{"formula": "chalcopyrite MgSiN2", "case": "uniaxially strained by +1.6% along [001]", "experiment": "unstrained MgSiN2 (wurtzite-type superstructure, orthorhombic, Pna21): band gap = 5.6 eV (powder, X-ray absorption and emission spectroscopy)", "xc": "GGA-PBEsol", "calculated electronic band gap [eV]": 3.33}